Benchmark for Li3Ga(BO3)2 (P-1)

Volume: calculated: the RPA on the volume (on PBEsol's orbitals) 9.76 Å³/atom; r²SCAN 9.69 Å³/atom | lab: 9.46 Å³/atom (diffraction)